{"formula": "K3OI", "sg": "Pm-3m", "xc": "PBEsol+D4", "cell volume per atom [Å³/atom]": 28.5, "measured": "volume = 29.49 Å³/atom (diffraction)"}
{"formula": "Pb3SnSe4", "sg": "No. 166", "case": "-2% biaxial strain parallel to (0001)", "xc": "r²SCAN", "remark": "doubtful: the gap is so narrow that the bands may be crossed or inverted", "computed Eg [eV]": 0.01}
{"formula": "Sn3SiGe4", "sg": "No. 8", "case": "at p = 2 GPa", "xc": "GFN1-xTB (tight binding)", "lowest ω_opt(Γ) (< 0 if imaginary) [cm⁻¹]": -34.81}
{"formula": "MgCd2S3", "sg": "No. 156", "case": "-1% biaxial strain parallel to (0001)", "xc": "r²SCAN", "cell volume per atom [Å³/atom]": 24.2}
{"formula": "cubic RuTe2", "case": "at p = 2 GPa", "xc": "GGA-PBEsol", "cell volume per atom [Å³/atom]": 21.5, "measured": "RuTe2 (Pa-3) at ambient pressure: volume = 21.75 Å³/atom (diffraction)"}
{"formula": "Cs2AgCl7", "sg": "No. 139", "xc": "MACE-MPA-0 (machine-learned potential)", "C44 [GPa]": 1.96, "VRH Poisson's ratio": 0.310}
{"formula": "Y2TeSeF2", "sg": "No. 12", "case": "-0.5% biaxial strain parallel to (010)", "xc": "HSE", "computed Eg [eV]": 1.63}
{"formula": "CdGaSbTe", "sg": "No. 160", "case": "+2.25% biaxial strain parallel to (0001)", "xc": "r²SCAN", "lowest ω_opt(Γ) (< 0 if imaginary) [cm⁻¹]": 36.45}
{"formula": "K2ScH5", "sg": "P4/mmm", "case": "on the lattice of K2AlH5", "xc": "r²SCAN", "⟨dNN⟩ [Å]": 2.110, "mean distance d_avg of the 6 nearest atoms from the Sc site [Å]": 1.898}
{"formula": "NaAgCl2", "sg": "No. 115", "xc": "HSE", "computed Eg [eV]": 3.92}
{"formula": "double perovskite Ba2ErBiO6", "case": "in the unit cell of Ba2ErSbO6", "xc": "HSE", "remark": "doubtful: the run may have ended in a false, metastable or unconverged electronic or spin state", "computed Eg [eV]": 0.00}
{"formula": "CuAl7", "sg": "No. 65", "xc": "GGA-PBEsol", "resistivity ρ at 300 K [μΩ·cm]": 5.7}
{"formula": "MgHfP2", "sg": "R-3m", "xc": "MS-B86bl", "cell volume per atom [Å³/atom]": 18.8}
{"formula": "CaCl2-type GeO2", "case": "at p = 4.5 GPa", "xc": "r²SCAN", "lowest ω_opt(Γ) (< 0 if imaginary) [cm⁻¹]": 158.5}
{"formula": "MgZn5Te6", "sg": "P-31m", "xc": "DFT-LDA", "computed Eg [eV]": 0.00}
{"formula": "LaAuZnAl2", "sg": "No. 119", "xc": "r2SCAN+D4", "formation energy [eV per atom]": -0.61}